Computed values

L10 TiGa, (211) slab / DFT (r2SCAN) / electron work function 4.07 eV
Bi4 Cd1 Te7 (#164) / hybrid DFT (HSE06) / theoretical smallest direct gap 0.74 eV / theoretical SOC-corrected band gap 0.12 eV
As1 Er1 Ni1 (#194) / DFT (r2SCAN) / formation enthalpy -1.17 eV atom⁻¹
NiGaAlO4 (Imma) / DFT (r2SCAN) / atomic volume 9.6 Å^3/atom
CaPtZn (Pnma) / DFT (r2SCAN) / atomic volume 19.6 Å^3/atom
La1 Pt1 Sr1 (#59) / r2SCAN+rVV10 / theoretical density 6.37 g/cm³ / formation energy with respect to competing phases 32 meV per atom / cohesive energy 4.87 eV atom⁻¹ / electronic DOS g(EF) 0.76 per eV per atom
Ge3 O9 Sb2 (#176) / TASK / theoretical electronic band gap 4.53 eV
hexagonal Pd2Si / the RPA on formation and cohesion (on r2SCAN's orbitals) / RPA formation energy -0.68 eV atom⁻¹ / cohesive energy in the random-phase approximation 4.55 eV atom⁻¹ [measured: formation enthalpy -240 kJ/mol, or -0.828 eV/atom (298 K)]
Eu3 O5 Ti2 (#71) / DFT (r2SCAN) / incompressibility 121 GPa
Zn15Ge16SbP32 (I-4) / DFT (r2SCAN) / magnetic moment per atom 0.00 μB/atom
ZrSi2-type HfSi2 / DFT (r2SCAN) / average formation energy E_f for a vacancy set 0.79 eV
K1 Sb1 Zn1 (#194) / DFT (r2SCAN) / shear modulus 21 GPa / modulus of elasticity in tension 50 GPa
Cu7 Ge1 (#225), (111) slab / DFT (r2SCAN) / surface formation energy 1.30 J/m²
Fe1 O4 V1 (#63) / DFT (r2SCAN) / maximum local magnetic moment 3.86 Bohr magnetons / net magnetization 0.00 T / E(lowest non-FM order) − E(FM) -46 meV per magnetic atom [measured: Fe1 O4 V1 (P-1): ordered moment 4.51 μB (for Fe, the largest of three sites, along the ellipse's major axis, at 2 K, by neutron diffraction)]
HoCr4Al8 (I4/mmm), (001) surface / DFT (r2SCAN) / surface formation energy 1.74 J/m²
As1 Hf1 V1 (#139), (114) slab / DFT (r2SCAN) / surface formation energy 1.80 J/m²